When TlPt$_2$S$_3$ (P$\bar{3}$m1) (+0.75% biaxial strain parallel to (0001)) is calculated with DFT-PBE, the average volume per atom is 23.5 A^3/atom.
We ran PET-OMat-S (machine-learned potential) on GaIn$_2$Sb$_3$ (I$\bar{4}$m2) and found that its average volume per atom is 34.3 A^3/atom.
When Mg$_3$SbBi (P3m1) (-0.8% biaxial strain parallel to (0001)) is calculated with DFT-r2SCAN, the average volume per atom is 26.7 A^3/atom.
When Mo$_3$W$_4$ (Fmm2) (uniaxially strained by +1% along [010]) is calculated with DFT-PBEsol, the average volume per atom is 15.6 A^3/atom.
When GeC$_7$ (P$\bar{4}$3m) (+0.5% biaxial strain parallel to (001)) is calculated with GFN1-xTB (tight binding), the average volume per atom is 7.2 A^3/atom.
We ran DFT-PBE on AlBN2 (R3m) and found that its average volume per atom is 8.4 A^3/atom.
When ordered AlSe$_{0.75}$S$_{0.25}$ (P3m1) (-1% biaxial strain parallel to (0001)) is calculated with PBEsol+D3, the average volume per atom is 23.2 A^3/atom.
We ran DFT-PBE on ordered Co$_2$Ge$_{0.5}$Si$_{0.5}$ (P$\bar{6}$m2) and found that its average volume per atom is 11.1 A^3/atom.
We ran optB86b-vdW on ScZn$_2$CuSe$_4$ (I$\bar{4}$2m) (-1% biaxial strain parallel to (001)) and found that its average volume per atom is 23.5 A^3/atom.
We ran SevenNet-0+D3(BJ) (machine-learned potential) on TiZr$_2$HfSe$_8$ (I$\bar{4}$2m) and found that its average volume per atom is 22.7 A^3/atom.
When costibite (cobalt antimony sulfide) (-1% biaxial strain parallel to (100)) is calculated with DFT-PBEsol, the average volume per atom is 16.2 A^3/atom. In the lab, unstrained CoSbS (Pmn21) shows a volume of 17.15 Å³/atom (diffraction).
We ran DFT-PBE on Hg5Se2Te3 (C2) and found that its average volume per atom is 34.4 A^3/atom.
When Al$_3$Ga$_2$P$_3$As$_2$ (Cm) (-3% biaxial strain parallel to (100)) is calculated with DFT-PBE, the average volume per atom is 21.0 A^3/atom.
We ran GFN1-xTB (tight binding) on Ga$_2$InAs$_3$ (Imm2) (uniaxially strained by +4.5% along [001]) and found that its average volume per atom is 24.7 A^3/atom.
When rock-salt lithium fluoride is calculated with PET-OMAD-S (machine-learned potential), the average volume per atom is 8.0 A^3/atom. As measured, it has a volume of 8.17 Å³/atom (diffraction).
We ran DFT-PBEsol on manganese gallium nitride (P4/mmm) (+3% biaxial strain parallel to (001)) (remark: not the ground state; doubtful: the cells may be in different spin or electronic states, so their differences needn't come from the stated change) and found that its average volume per atom is 11.0 A^3/atom. Experiment gives unstrained Mn3GaN (Pm-3m) a volume of 11.85 Å³/atom (diffraction).
When Sr2TiNbO6 (Fm-3m) is calculated with MACE-MPA-0 (machine-learned potential), the average volume per atom is 13.0 A^3/atom.
We ran MACE-MPA-0 (machine-learned potential) on PZT 50/50 (Imm2) and found that its average volume per atom is 14.1 A^3/atom.
We ran DFT-PBEsol on BaPb3 (R-3m) and found that its average volume per atom is 32.7 A^3/atom.
When AlBAs$_2$ (P$\bar{6}$m2) is calculated with vdW-DF-C09, the average volume per atom is 22.5 A^3/atom.
We ran PET-OMAD-S (machine-learned potential) on InSc$_2$ (P6$_3$/mmc) and found that its average volume per atom is 22.3 A^3/atom.
When ordered Sn$_{0.75}$Si$_{0.25}$O$_2$ (Cmmm) is calculated with DFT-PBEsol, the average volume per atom is 11.0 A^3/atom.
We ran DFT (LDA) on CsCl-type RhTi and found that its average volume per atom is 14.2 A^3/atom. Experiment gives RhTi (P4/mmm) a volume of 14.95 Å³/atom (diffraction).
We ran SevenNet-0 (machine-learned potential) on Al$_6$Cu$_4$IrRu (P2/m) and found that its average volume per atom is 14.3 A^3/atom.
When MnAgO$_2$ (P6$_3$/mmc) is calculated with PET-OMat-S (machine-learned potential), the average volume per atom is 13.0 A^3/atom.
When Na2PbSn (P63/mmc) is calculated with optB86b-vdW, the average volume per atom is 30.6 A^3/atom.
We ran DFT-r2SCAN on TaLiF$_3$ (P6$_3$/mmc) (uniaxially strained by -0.8% along [1$\bar{1}$00]) and found that its average volume per atom is 17.2 A^3/atom.
We ran DFT-PBEsol on GaAlP2 (P-4m2) and found that its average volume per atom is 20.3 A^3/atom.
We ran PET-MAD-S 1.6 (machine-learned potential) on CrPb2O5 (C2/m) and found that its average volume per atom is 16.3 A^3/atom. In experiments on CrPb2O5 (C2/m), the volume is 16.27 Å³/atom (293 K, diffraction).
When Ir$_2$PtCoSi$_4$ (Pm) is calculated with PET-OMat-S (machine-learned potential), the average volume per atom is 14.1 A^3/atom.
When Co$_7$Ti$_4$Ge$_3$Si$_3$ (R3m) (-1% biaxial strain parallel to (0001)) is calculated with DFT-r2SCAN, the average volume per atom is 12.3 A^3/atom.
When Ti$_5$ZrN$_6$ (C2/m) (+1% biaxial strain parallel to (001)) is calculated with DFT-PBE, the average volume per atom is 10.2 A^3/atom.